Calculated properties

TlF (thallium fluoride) (P4/nmm) | r2SCAN+rVV10 | cell volume per atom: 20.3 A^3/atom; vs experiment: volume = 21.91 Å³/atom (diffraction)
Ga2B5As2Sb5 (R3m) | HSE06 | cell volume per atom: 19.4 A^3/atom
Au3AlRh2S6 (C2/m) | PET-OMAD-S (machine-learned potential) | cell volume per atom: 18.5 A^3/atom
calcium platinum telluride (CaPtTe) (I4₁md) | PBEsol | cell volume per atom: 24.4 A^3/atom